Computed values

[DFT (PBE)] corundum-type diindium trioxide: atomic volume = 13.3 Å³ per atom [lab value: volume = 12.61 Å³/atom (diffraction)]
[PET-OMAD-S (machine-learned potential)] WZ gallium monoarsenide, +1.2% uniaxial strain along [11-20]: atomic volume = 22.8 Å³ per atom [lab value: unstrained GaAs (F-43m): volume = 22.59 Å³/atom (diffraction)]
[DFT (PBEsol)] Cu3Au-type Ni3Pt: atomic volume = 11.7 Å³ per atom
[Tersoff (force field)] monoclinic ordered Ge0.25Si0.75 [C2/m], -0.75% uniaxial strain along [100]: atomic volume = 20.5 Å³ per atom
[DFT (PBE)] tetragonal Ba2ZrTiO6 [P4/mmm], -1% biaxial strain in the (110) plane: atomic volume = 14.0 Å³ per atom
[DFT (PBEsol)] rhombohedral BiAlO3 [R-3c], at 2 GPa: atomic volume = 10.6 Å³ per atom
[DFT (PBEsol)] cubic PdCuAuSn [F-43m], at 5 GPa: atomic volume = 15.5 Å³ per atom
[r2SCAN meta-GGA] In3As2Sb [P2/m]: atomic volume = 24.8 Å³ per atom
[r2SCAN meta-GGA] trigonal Al3PAs2 [P3m1]: atomic volume = 22.0 Å³ per atom
[PET-OMat-S (machine-learned potential)] cubic RuCuAl [F-43m]: atomic volume = 15.2 Å³ per atom
[rVV10] trigonal As3Ga3N4Sb2 [P3m1]: atomic volume = 18.2 Å³ per atom
[PET-OMat-S (machine-learned potential)] tetragonal LiAuPbN2 [P-4m2]: atomic volume = 15.6 Å³ per atom